Calculated properties

With PET-MAD-S 1.6 (machine-learned potential), we obtain for C2Lu3 (P-3m1) a second-order elastic constant C44 of 42.67 GPa, a VRH Poisson's ratio of 0.238, a v_L (polycrystal) of 3.630 km s⁻¹, a transverse sound velocity v_t of the polycrystalline aggregate of 2.129 km s⁻¹ and a Debye temperature derived from elastic moduli of 266.2 K.

With r²SCAN, we obtain for VMo3 (Immm) an electronic DOS in a window of about ±0.2 eV centered on the Fermi energy of 0.474 states/eV per atom, a mean Fermi velocity ⟨v_F⟩ of 6.881 10⁵ m/s, a polarization-averaged intraband plasma energy of 7.244 eV and a ρ_0λ averaged over transport directions of 7.883 10⁻¹⁶ Ω m².

With mBEEF, we obtain for ZrCuAg (I4mm) a mean atomic volume of 17.0 Å³/atom.

Calculations on Ba2GeO6Si (P21) with GGA-PBEsol yield a conduction-band effective mass of 0.43 m_e.

With r²SCAN, we obtain for Ba2MnO6Te (Fm-3m) ((001)-plane biaxial strain: -1.5%) (remark: not the ground state) a max. atomic spin moment m_s of 4.308 μB, a strain energy per atom of 4.106 meV atom⁻¹ and a direction-averaged in-plane stress σ_ip (positive for tension) of -3.268 GPa. As measured, unstrained Ba2MnO6Te (Fm-3m) has an ordered moment of 4.34 μB (for Mn, 2.1 K, neutron powder diffraction).

Calculations on LaNi2P2 (I4/mmm) with SCAN yield an electronic DOS in a window of about ±0.2 eV centered on the Fermi energy of 0.396 states/eV per atom.

Calculations on GeSn (P63mc) (+1% [0001] uniaxial strain) with mBEEF yield a calculated bandgap energy of 0.00 eV.

Calculations on Ca3S2Te (P-3m1) with DFT-LDA yield a conduction-band effective mass of 0.39 m_e.

With PET-MAD-S 1.6 (machine-learned potential), we obtain for CaHNa2Sb (P4/mmm) a mean atomic volume of 21.4 Å³/atom.

With AM05, we obtain for C54 titanium disilicide (under biaxial strain of -3.6% in the (001) plane, other dimensions fixed) an electronic DOS in a window of about ±0.2 eV centered on the Fermi energy of 0.355 states/eV per atom, a strain energy per atom of 48.10 meV atom⁻¹ and a direction-averaged in-plane stress σ_ip (positive for tension) of -17.18 GPa.

With PBEsol+DMFT, we obtain for Ir3Ni (R-3m) a largest screened d-shell local moment in the paramagnetic phase of 0.162 μB, a largest instantaneous d-shell magnetic moment of 1.041 μB and a m*/m_band of 1.229.

Calculations on CaCo2Ge2 (Fmmm) with r²SCAN yield a crystal density of 6.323 g/cc, a mean NN distance of 2.468 Å and a mean bond length at the Ca site for 16-fold coordination of 3.167 Å.

With HSEsol, we obtain for YTaAs (I4/mmm) (remark: doubtful: the k-mesh, or the interpolation on it, may be too coarse) an electronic DOS in a window of about ±0.2 eV centered on the Fermi energy of 0.491 states/eV per atom.

With r²SCAN+D3(BJ), we obtain for Nb4S7Se (Cm) an electronic DOS in a window of about ±0.4 eV centered on the Fermi energy of 0.632 states/eV per atom.

Calculations on Fe3GaAl2 (P4/mmm) (-1.2% biaxial strain in the (001) plane) with PBEsol+SOC yield an electronic DOS in a window of about ±0.2 eV centered on the Fermi energy of 1.076 states/eV per atom, a max. atomic spin moment m_s of 0.773 μB and a max. abs. orbital moment on a single atom of 0.041 μB.

Calculations on KLaO2 (P63/mmc) with RS-DDH yield a calculated minimum direct energy gap of 6.320 eV.

With MS-B86bl, we obtain for BNb2 (R3m) an electronic DOS in a window of about ±0.2 eV centered on the Fermi energy of 0.735 states/eV per atom.

Calculations on Sc4Al3N7 (R3m) with GGA-PBEsol yield a calculated bandgap energy of 0.25 eV.

With HSE, we obtain for Pd2SrZr (P4/mmm) an electronic DOS in a window of about ±0.2 eV centered on the Fermi energy of 0.555 states/eV per atom, a polycrystalline shear modulus in the Voigt-Reuss-Hill approximation of 31.62 GPa, an E_Hill of 83.18 GPa, a second-order elastic constant C11 of 138.6 GPa, a second-order elastic constant C12 of 56.11 GPa and a second-order elastic constant C13 of 39.34 GPa.

With HSE06+D3, we obtain for MgSnO3 (P21/m) a calculated minimum direct energy gap of 3.415 eV.

Calculations on Hf3MoSe5Te3 (P3m1) with rev-vdW-DF2 yield an electronic DOS in a window of about ±0.4 eV centered on the Fermi energy of 0.385 states/eV per atom.

Calculations on Si3C (P-4m2) (-0.8% biaxial strain in the (001) plane) with DFT-LDA yield an electronic DOS in a window of about ±0.2 eV centered on the Fermi energy of 0.162 states/eV per atom and a mean Fermi velocity ⟨v_F⟩ of 4.326 10⁵ m/s.

Calculations on MAX-phase CGaZr2 with HSE yield a calculated bandgap energy of 0.00 eV.

With GGA-PBEsol, we obtain for HfMoSi (Fmmm) a minimum optical phonon frequency ω_min at the Γ point (imaginary modes negative) of 116.1 1/cm, an electron-phonon coupling constant λ of 0.589 and an electron mean free path λ (300 K) of 3.123 nm.

With rigid-ion Morse (force field), we obtain for rock salt strontium monoxide a mean atomic volume of 17.0 Å³/atom. Measurements on it find a volume of 17.18 Å³/atom (diffraction).

Calculations on HgIn4SeTe2 (P2/m) (4 GPa) with GGA-PBEsol yield a minimum optical phonon frequency ω_min at the Γ point (imaginary modes negative) of 25.60 1/cm.

Calculations on TaCuGa2 (P4/mmm) with BLYP yield a formation energy per atom of -0.02 eV per atom.

Calculations on Ta3Nb5Au2 (Amm2) (at 4 GPa) with HSE yield a calculated bandgap energy of 0.00 eV.

Calculations on Cu2LaNi3 (P6/mmm) (under biaxial strain of +2.4% in the (0001) plane, other dimensions fixed) with r²SCAN yield a minimum optical phonon frequency ω_min at the Γ point (imaginary modes negative) of 49.19 1/cm.

Calculations on SbBiTeSe2 (Cm) with r²SCAN+D3(BJ) yield a conduction-band effective mass of 0.16 m_e.

Calculations on ThSiSe (I4/mmm) (+3% shear strain between [110] and [001]) with GGA-PBEsol yield a mean NN distance of 2.897 Å, a shortest bond length from Si to its first coordination sphere of 2.797 Å and a longest Si bond length in the first coordination shell of 3.057 Å.

Calculations on CuGaMgRh (F-43m) (constrained to the MgRhPdGa lattice) with HSE yield an electronic DOS in a window of about ±0.2 eV centered on the Fermi energy of 0.358 states/eV per atom and a mean Fermi velocity ⟨v_F⟩ of 9.080 10⁵ m/s.